Calculated properties

Compound; Symmetry; System; Theory; Remark; Result; expt.
Heusler TiAlRu2; -; -; PET-OMAD-S (machine-learned potential); -; "GH 96.40 GPa; VRH-averaged elastic modulus E 249.7 GPa; elastic stiffness coefficient c11 336.4 GPa; elastic stiffness coefficient c12 136.3 GPa; elastic stiffness coefficient c44 94.04 GPa; VRH Poisson's ratio 0.295"; -
GeSiO3; Pm-3m, no. 221; -; DFT-r2SCAN; -; "GH 143.2 GPa; VRH-averaged elastic modulus E 359.6 GPa; elastic stiffness coefficient c11 356.2 GPa; elastic stiffness coefficient c12 190.2 GPa; elastic stiffness coefficient c44 206.2 GPa"; -
Ga5AlAs6; P3m1; -; GFN1-xTB (tight binding); -; "GH 26.53 GPa; VRH-averaged elastic modulus E 66.92 GPa; elastic stiffness coefficient c11 83.66 GPa; elastic stiffness coefficient c12 28.17 GPa; elastic stiffness coefficient c13 27.59 GPa; elastic stiffness coefficient c33 86.04 GPa"; -
cubic barium stannate; -; started as Pmmm; DFT-PBE; doubtful; "GH 86.28 GPa; VRH-averaged elastic modulus E 208.5 GPa; elastic stiffness coefficient c11 226.0 GPa; elastic stiffness coefficient c12 65.69 GPa; elastic stiffness coefficient c44 90.63 GPa; VRH Poisson's ratio 0.208"; shear modulus = 99.9 GPa (ceramic, 298 K, 95% dense), Young's modulus = 244 GPa (cubic, ceramic), Poisson's ratio = 0.221 (polycrystal, 95% dense, ultrasonic pulse-echo)
intermetallic RuCu3; Pmmm, no. 47; -; PET-OMat-S (machine-learned potential); -; "GH 53.89 GPa; VRH-averaged elastic modulus E 145.9 GPa; VRH Poisson's ratio 0.353; polycrystalline longitudinal elastic wave velocity vl 4.953 km s⁻¹; polycrystalline transverse sound velocity 2.358 km s⁻¹; Debye temperature from elastic constants 340.3 K"; -
CuPt-ordered Ga2PAs; R3m; -; DFT-PBEsol; -; "GH 48.10 GPa; VRH-averaged elastic modulus E 119.4 GPa; elastic stiffness coefficient c11 149.4 GPa; elastic stiffness coefficient c12 45.15 GPa; elastic stiffness coefficient c13 36.02 GPa"; -
cobalt palladium nickel germanide Co2PdNiGe4; Pm, no. 6; -; PET-OMat-S (machine-learned potential); -; "GH 53.77 GPa; VRH-averaged elastic modulus E 142.8 GPa; VRH Poisson's ratio 0.328; polycrystalline longitudinal elastic wave velocity vl 5.006 km s⁻¹; polycrystalline transverse sound velocity 2.531 km s⁻¹; Debye temperature from elastic constants 349.0 K"; -
zirconium tin selenide ZrSnSe4; Imma, no. 74; -; MACE-MPA-0 (machine-learned potential); -; "GH 14.20 GPa; VRH-averaged elastic modulus E 35.91 GPa; VRH Poisson's ratio 0.264; polycrystalline longitudinal elastic wave velocity vl 2.932 km s⁻¹; polycrystalline transverse sound velocity 1.659 km s⁻¹; Debye temperature from elastic constants 180.5 K"; -
titanium palladium nickel germanide TiPdNi2Ge4; Pm, no. 6; -; MACE-MPA-0 (machine-learned potential); -; "GH 32.45 GPa; VRH-averaged elastic modulus E 88.85 GPa; VRH Poisson's ratio 0.369; polycrystalline longitudinal elastic wave velocity vl 4.526 km s⁻¹; polycrystalline transverse sound velocity 2.064 km s⁻¹; Debye temperature from elastic constants 278.9 K"; -
iron cobalt boride Fe3CoB4; Pm, no. 6; -; PET-OMat-S (machine-learned potential); -; "GH 144.2 GPa; VRH-averaged elastic modulus E 365.8 GPa; VRH Poisson's ratio 0.269; polycrystalline longitudinal elastic wave velocity vl 8.022 km s⁻¹; polycrystalline transverse sound velocity 4.513 km s⁻¹; Debye temperature from elastic constants 750.3 K"; -
SnGe4SiN8; Pm; -; MACE-MPA-0+D3(BJ) (machine-learned potential); -; "GH 57.82 GPa; VRH-averaged elastic modulus E 155.7 GPa"; -
In7P4As3; Cm, no. 8; -; GFN1-xTB (tight binding); -; "GH 20.13 GPa; VRH-averaged elastic modulus E 54.39 GPa"; -
AuInS2; P3m1; -; MACE-MPA-0 (machine-learned potential); -; "GH 4.20 GPa; VRH-averaged elastic modulus E 12.06 GPa; elastic stiffness coefficient c11 57.41 GPa; elastic stiffness coefficient c12 53.55 GPa; elastic stiffness coefficient c13 14.70 GPa; elastic stiffness coefficient c33 35.18 GPa"; -
ZB gallium arsenide; -; -; RPBE+D3; -; "GH 40.55 GPa; VRH-averaged elastic modulus E 101.0 GPa; elastic stiffness coefficient c11 102.7 GPa; elastic stiffness coefficient c12 47.80 GPa; elastic stiffness coefficient c44 52.66 GPa"; shear modulus = 46.6 GPa, Young's modulus = 119 GPa (single crystal), C11 = 122.1 GPa (298 K), C12 = 56.6 GPa (zincblende), C44 = 59.9 GPa (zincblende, single crystal, 77 K)
GaAl2BAs4; Pmm2, no. 25; -; MACE-MPA-0 (machine-learned potential); -; "GH 34.28 GPa; VRH-averaged elastic modulus E 89.34 GPa; VRH Poisson's ratio 0.303; HV (empirical estimate) 5.176 GPa; polycrystalline longitudinal elastic wave velocity vl 5.325 km s⁻¹; polycrystalline transverse sound velocity 2.830 km s⁻¹"; -
zinc-blende indium phosphide; F-43m, no. 216; -; PET-OMAD-S+D3(BJ) (machine-learned potential); -; "GH 31.23 GPa; VRH-averaged elastic modulus E 81.72 GPa; elastic stiffness coefficient c11 97.00 GPa; elastic stiffness coefficient c12 58.08 GPa; elastic stiffness coefficient c44 42.89 GPa; VRH Poisson's ratio 0.308"; shear modulus = 34 GPa, Young's modulus = 86 GPa, C11 = 102.2 GPa (zinc-blende, single crystal, 298 K, average of three measurements, ultrasound velocity), C12 = 57.6 GPa (cubic ZnS structure), C44 = 45.6 GPa (zincblende, 300 K), Poisson's ratio = 0.292 (isotropic average of measured elastic constants)
SiGe; P63mc, no. 186; on the lattice of SiSn; GFN1-xTB (tight binding); -; "GH 26.33 GPa; VRH-averaged elastic modulus E 69.13 GPa; elastic stiffness coefficient c11 98.34 GPa; elastic stiffness coefficient c12 42.50 GPa; elastic stiffness coefficient c13 43.24 GPa; elastic stiffness coefficient c33 99.27 GPa"; -
cubic lead zirconate; -; -; DFT-PBE; -; "GH 77.92 GPa; VRH-averaged elastic modulus E 200.5 GPa; elastic stiffness coefficient c11 294.6 GPa; elastic stiffness coefficient c12 87.31 GPa; elastic stiffness coefficient c44 64.29 GPa"; C11 = 180 GPa (cubic perovskite, single crystal, paraelectric phase, just above Tc, slightly clamped, Brillouin light scattering), C44 = 62.6 GPa (cubic perovskite, single crystal, paraelectric phase, close to the antiferroelectric transition temperature, Brillouin light scattering)
cesium bismuthide; Fm-3m, no. 225; -; DFT-PBE; -; "GH 3.90 GPa; VRH-averaged elastic modulus E 10.12 GPa; elastic stiffness coefficient c11 10.12 GPa; elastic stiffness coefficient c12 7.46 GPa; elastic stiffness coefficient c44 7.71 GPa"; -
hcp lanthanum; P63/mmc, no. 194; -; PET-OMat-S (machine-learned potential); -; "GH 7.34 GPa; VRH-averaged elastic modulus E 19.78 GPa; elastic stiffness coefficient c11 29.03 GPa; elastic stiffness coefficient c12 18.11 GPa; elastic stiffness coefficient c13 14.17 GPa; elastic stiffness coefficient c33 45.28 GPa"; "La (hcp, P63/mmc): Young's modulus = 38.4 GPa; La (α, P63/mmc): shear modulus = 14.3 GPa (298 K)"
wurtzite InN; P63mc; -; PET-OMat-S (machine-learned potential); -; "GH 55.64 GPa; VRH-averaged elastic modulus E 144.4 GPa; elastic stiffness coefficient c11 198.5 GPa; elastic stiffness coefficient c12 84.20 GPa; elastic stiffness coefficient c13 76.81 GPa; elastic stiffness coefficient c33 198.6 GPa"; "C12 = 104 GPa (298 K); InN (P63mc): C11 = 225 GPa (film, grazing-incidence inelastic x-ray scattering), C13 = 108 GPa (film, grazing-incidence inelastic x-ray scattering), C33 = 265 GPa (film, grazing-incidence inelastic x-ray scattering)"
rutile TiO2; P42/mnm; -; rigid-ion Morse (force field); -; "GH 131.7 GPa; VRH-averaged elastic modulus E 330.9 GPa; ΔE relative to P3121 -72.86 meV atom⁻¹; VRH Poisson's ratio 0.257"; shear modulus = 115 GPa (rutile, isotropic average), Young's modulus = 283 GPa (rutile, ceramic), Poisson's ratio = 0.28 (296 K, purity 99.6%, sample density 4.01 g/cm3)
Al4As3Sb; Amm2; on the lattice of Ga4As3Sb; PET-MAD-S 1.6+D3(BJ) (machine-learned potential); -; "GH 35.97 GPa; VRH-averaged elastic modulus E 91.42 GPa; VRH Poisson's ratio 0.271; polycrystalline longitudinal elastic wave velocity vl 5.386 km s⁻¹; polycrystalline transverse sound velocity 3.020 km s⁻¹; Debye temperature from elastic constants 347.3 K"; -
sodium bismuth tin oxide NaBiSn2O6; P4/mmm, no. 123; -; SevenNet-0+D3(BJ) (machine-learned potential); -; "GH 76.51 GPa; VRH-averaged elastic modulus E 197.3 GPa; elastic stiffness coefficient c11 282.1 GPa; elastic stiffness coefficient c12 73.77 GPa; elastic stiffness coefficient c13 96.70 GPa; elastic stiffness coefficient c33 311.4 GPa"; -